DFT results

Within r²SCAN+D3(BJ), Br4 Cd3 Cl2 [P-1, #2] is found to have an electron band mass of 0.32 m_0.
Within MACE-MPA-0 (machine-learned potential), SiO2 [Ama2] is found to have an atomic volume of 15.9 Å³ per atom. When SiO2 (P3221) is measured, the volume is 12.56 Å³/atom (diffraction).
Br1 Cs2 P1 Rb2 [R-3m, #166] was studied in PET-MAD-S 1.6 (machine-learned potential), where its atomic volume equals 49.1 Å³ per atom.
ordered Sn0.5Ge0.5Se [Pmc21, #26] (uniaxially strained by +2% along [100]) was studied in GW (G₀W₀@PBE), where its calculated energy gap equals 0.93 eV.
K2NiF4-type Ca2SiO4 ((110) in-plane biaxial strain of +2%) was studied in r²SCAN, where its electron band mass equals 0.64 m_0.
the strontium zirconium oxide SrZrO3 [P4mm, #99] was studied in r²SCAN+rVV10, where its calculated E_g^dir equals 4.215 eV.
Within r²SCAN, Ga4AsSb3 [Cm] (at 2 GPa) is found to have a distance from arsenic to the furthest atom in its first coordination sphere of 2.507 Å and a ΔV/V of -3.190 %.
C1 In2 O1 Ti4 [P-3m1, #164] ((0001) in-plane biaxial strain of -1%) was studied in LDA, where its DOS near E_F (about ±0.2 eV) equals 0.525 states/eV per atom.
ordered Si0.5Ge0.5 [Pmma, #51] was studied in GFN1-xTB (tight binding), where its lowest zone-centre optic mode frequency (negative when imaginary) equals 83.38 cm⁻¹.
Within LDA, Cl1 I1 Ni1 O8 [R3, #146] is found to have a calculated energy gap of 0.96 eV.
tetragonal BaTiO3 ((001) in-plane biaxial strain of -1%) was studied in PBEsol, where its lowest zone-centre optic mode frequency (negative when imaginary) equals 86.18 cm⁻¹, its direction-averaged optical dielectric constant equals 6.076, its zero-frequency electronic refractive index (directional average) equals 2.465 and its birefringence (n_e − n_o) equals -0.187. Measurements on unstrained BaTiO3 (P4mm) find an electronic permittivity of 5.8 (from n squared) and a refractive index of 2.39 (single crystal, wavelength not explicitly stated). Measurements on unstrained BaTiO3 (tetragonal, P4mm) find a size of the birefringence of 0.055 (single crystal, at 589 nm, 298 K, optically negative, nc < na).
zinc-blende GeC [F-43m] (+2% biaxial strain in the (001) plane, other dimensions held) was studied in MACE-MPA-0 (machine-learned potential), where its strain energy equals 12.48 meV/atom and its average in-plane normal stress (+ tensile, − compressive) equals 7.838 GPa.
MnTiO3 [R3c] (+3% biaxial strain in the (0001) plane) was studied in PBE (remark: doubtful), where its electron band mass equals 2.40 m_0.
ordered PbTe0.5S0.5 [P4/mmm, #123] (+1.8% shear deformation between [110] and [001]) was studied in PET-OMAD-S (machine-learned potential), where its strain energy equals 0.298 meV/atom and its shear stress equals 0.178 GPa.
Within PBE+U, the cesium vanadium fluoride CsVF5 [Pmc21, #26] is found to have an atomic volume of 18.9 Å³ per atom.
the gold copper aluminum oxide AuCuAl2O4 [P-6m2, #187] (at a pressure of 9 GPa) was studied in LAK, where its calculated E_g^dir equals 2.535 eV.
Within r²SCAN, C1 Ge7 Si8 [C2, #5] ((001) in-plane biaxial strain of +1.5%) is found to have a calculated E_g^dir of 0.661 eV.
Within PET-OMat-S (machine-learned potential), the indium gallium antimonide In2GaSb3 [I-4m2, #119] (remark: without LO-TO splitting) is found to have a top zone-centre optical mode of 190 cm⁻¹.
Within GFN1-xTB (tight binding), C3 Ge2 Si4 Ta1 [R3m, #160] is found to have a DOS near E_F (about ±0.2 eV) of 0.449 states/eV per atom.
Within PBE, the sodium lanthanum hafnium oxide NaLaHf2O6 [P4/mmm, #123] (remark: doubtful: it includes the strain energy of another functional's geometry) is found to have a ΔH_f of -3.27 eV/atom.
half-Heusler TaFeSb was studied in PBEsol, where its bulk elastic modulus equals 192 GPa.
Within PBEsol+D3(BJ), ordered GaSe0.75S0.25 [P3m1, #156] is found to have a lowest zone-centre optic mode frequency (negative when imaginary) of 25.90 cm⁻¹.
Within MACE-MPA-0 (machine-learned potential), Cu3Sb2P4 [P-43m] is found to have a bulk elastic modulus of 64 GPa.
beta-AgMgSb was studied in PBE, where its density equals 6.161 g/cm³, its nearest-neighbor distance averaged over all atoms equals 2.929 Å, its unit cell dimension a equals 4.456 Å, its lattice parameter c equals 6.895 Å and its average nearest-neighbor distance at the 9-coordinate Ag site equals 3.048 Å.